Computed values

When ordered InAl0.25Ga0.75O3 [R3] is calculated with MACE-MPA-0 (machine-learned potential), the bulk modulus K is 165 GPa. When ordered AlSb0.75As0.25 [P-43m] is calculated with GGA-PBEsol, the hole effective mass (harmonic mean over directions) is 0.176 mₑ, the arithmetic mean of the Voigt and Reuss shear moduli is 30.91 GPa, the Young's modulus E in the Hill approximation is 78.67 GPa, the highest zone-center phonon frequency of the computed cell is 348.8 1/cm and the ΔH_mix relative to AlSb (F-43m) and AlAs (F-43m) is 23.06 meV per atom. We ran r2SCAN+rVV10 on a slab cut parallel to the (11-20) plane of TlBiTe2 (thickness of about 11 Å, with substitution of the outermost Bi by Sb) and found that its CBM depth below vacuum is 4.4 eV. We ran r²SCAN on Si substituting for C in a sheet of C (1 in 32) (remark: doubtful) and found that its IP is 4.5 eV. We ran rev-vdW-DF2 on a neutral Mo vacancy in MoSi3C4 [P3m1] (32-atom cell, from the pure elements) (remark: doubtful: it includes the strain energy of another functional's geometry) and found that its ΔEf is 2.7 eV. We ran GGA-PBEsol on Ga on the Ge site (site 1 of 5) in ordered Ge2.5Si0.5N4 [Pm] (sublattice concentration 1/10) (remark: doubtful) and found that its total magnetic moment per cell is 0.017 μB and its maximum atom-resolved spin moment is 0.133 μB. When CaMn2Se4 [Fd-3m] is calculated with MACE-MPA-0 (machine-learned potential) (remark: not the ground state), the bulk modulus K is 60 GPa. When B on the C site in LiC [Immm] ((100)-oriented, in-plane biaxial strain of -1.5%, 1 of 16 sites doped) is calculated with GGA-PBE, the lattice constant a is 3.660 angstrom, the unit-cell parameter b is 4.757 angstrom, the c is 5.286 angstrom, the d_avg (doped site to nearest atom) is 1.370 angstrom and the atomic volume change ΔΩ/Ω0 is 0.448 %. When Zn on the Al site in CsAlO2 [Fd-3m] (sublattice concentration 1/8) is calculated with GGA-PBE, the total magnetic moment per cell is 1 μB and the maximum atom-resolved spin moment is 0.132 μB. When In4AsN3 [P-43m] is calculated with GGA-PBE, the ΔH_mix relative to InN (F-43m) and InAs (F-43m) is 174.1 meV per atom. When the (001) surface of Ir2Pd3 [Immm] (13.6 Å film) is calculated with GGA-PBEsol, the workfunction is 5.0 eV. We ran WC on ordered Zr0.5Ti0.5C [R-3m] and found that its D(E) averaged from about 0.4 eV below to about 0.4 eV above EF is 0.172 states/eV per atom. When a 2D slab of NbS2 [P6_3/mmc] (2-layer slab) is calculated with PBE+D3(BJ), the cleavage energy Ecl is 0.6 J m⁻². We ran PBE+D3(BJ) on a 2D slab of Bi2Te3-type In2Te3 (2-layer slab) (remark: doubtful) and found that its D(E) averaged from about 0.2 eV below to about 0.2 eV above EF is 0.346 states/eV per atom. We ran r²SCAN on Ba substituting for K in K2NaCl3 [P-3m1] (1 in 8) (remark: doubtful: it includes the strain energy of another functional's geometry) and found that its energy of substitution is 1.3 eV. We ran r2SCAN+rVV10 on the neutral Na self-interstitial in Na2PdC2 [P-3m1] (cell size N_atoms = 30) and found that its calculated maximum gap around the Fermi energy is 0.894 eV and its calculated HOMO-LUMO gap is 0.000 eV. In the lab, undoped Na2PdC2 (P-3m1) shows a smallest direct gap of 2.09 eV (powder, diffuse reflectance). We ran DFT-LDA on a 2D slab of ordered Zr0.5Ti0.5Te2 [P2/m] (1L) and found that its workfunction is 5.1 eV. When Hf2S [P6_3/mmc] is calculated with GGA-PBE, the lattice constant a is 3.382 angstrom, the c is 11.79 angstrom, the ρ is 11.06 g/cm3, the mean nearest-neighbour (NN) spacing is 2.628 angstrom and the shortest interatomic distance is 2.628 angstrom. In the lab, it shows a = 3.37, c = 11.79 Å (anti-2Ha-NbS2 type) and a density of 11 g/cm³ (x-ray). When a (010)-oriented Ti3CrCN3 surface [Cm] (7.5 Å thick) is calculated with GGA-PBEsol, the magnetic moment per atom is 0.1 μ_B/atom. We ran r²SCAN on a neutral missing Si atom (site 2 of 4) in CoNi3Si8 [C2/m] (36-atom cell, chemical potentials of the pure elements) and found that its ΔEf is 1.1 eV. When a (010)-oriented ordered Hf0.5Zr0.5MoC2 surface [C2/m] (6.3 Å thick) is calculated with GGA-PBE, the D(E) averaged from about 0.2 eV below to about 0.2 eV above EF is 0.524 states/eV per atom. When a 2D slab of ordered W0.5Mo0.5O3 [Pmn2_1] (2-layer slab) is calculated with r2SCAN+rVV10, the effective mass of electrons is 0.52 mₑ. When BC8 Si is calculated with GFN1-xTB (tight binding), the average volume per atom is 20 A^3/atom. As measured, it has a volume of 18.26 Å³/atom (diffraction). When In3Sb2As [P3m1] is calculated with DFT-LDA, the average volume per atom is 32 A^3/atom.